First-principles data

Compound, Symmetry, Case, Theory, Remark, Theoretical electronic band gap [eV], measured
RuBi4Br2, "I4/m, tetragonal", -, vdW-DF-cx, doubtful: the cell's symmetry or starting geometry may have kept it from a lower structure, 0.57, -
Ga4TeSe3, "Cm, monoclinic", +0.8% uniaxial strain along [010], HSE06+D3(BJ), -, 1.48, -
WRu8, I4/mmm, -, HSE12s, -, 0.00, -
CoMn, "P3m1, trigonal", +1.2% biaxial strain in the (10-10) plane, r2SCAN-L, -, 0.00, -
MgCdY6Si4, "P4/mmm, tetragonal", on the lattice of MgCdY6Al4, HSE06, -, 0.00, -
WCrO6, -, nanosheet, HSE06, -, 2.07, -
Ni5GaP, P4/mmm, "+2% biaxial strain in the (100) plane, other dimensions held", v2-sregTM, -, 0.00, -
Ac2SiI2, P-3m1, on the lattice of Ac2SiBr2, SCAN0, -, 1.43, -
FrLi3S2, "P-3m1, trigonal", -, Hartree-Fock, -, 8.99, -
beta-NaFeO2-type magnesium silicon nitride, -, +0.8% uniaxial strain along [001], HSE06, -, 5.56, "unstrained MgSiN2 (wurtzite-type superstructure, orthorhombic, Pna21): band gap = 5.6 eV (powder, X-ray absorption and emission spectroscopy)"
MgZnNa4Si2Se8, "Amm2, orthorhombic", at 1 GPa, r2SCAN, -, 1.71, -
Sr3Mg2P4, "C2/m, monoclinic", -1% biaxial strain in the (100) plane, HSE06, -, 0.47, -